Formula & Space group & System & lab value & Functional & Calculated direct band gap [eV] \\
\hline
LaH$_{2}$F & P6/mmm & -1% uniaxial strain along [11-20] & - & r²SCAN & 2.821 \\
strontium dicarbide-II & - & - & - & PBE0@PBE & 4.696 \\
In2SeS & R3m & +2.25% shear strain between [1-100] and [0001] & - & LDA & 0.307 \\
zinc-blende TiC & F-43m & - & - & GGA-PBEsol & 0.357 \\
CdRh2O4 & Fd-3m & - & - & HSE06@PBE & 2.463 \\
SrBaTi2O6 & P4/mmm & +1% biaxial strain in the (001) plane & SrBaTi2O6 (alloy, Pm-3m): smallest direct gap 3.96 eV (film, optical transmittance) & GGA-PBEsol & 2.012 \\
rhombohedral In$_{2}$GaAlO$_{6}$ & R3 & +3% biaxial strain in the (0001) plane, other dimensions held & - & HSE06@PBE & 3.437 \\
Ti$_{2}$La$_{3}$N$_{3}$O$_{4}$ & I$\bar{4}$m2 & - & - & PBEsol0 & 2.924 \\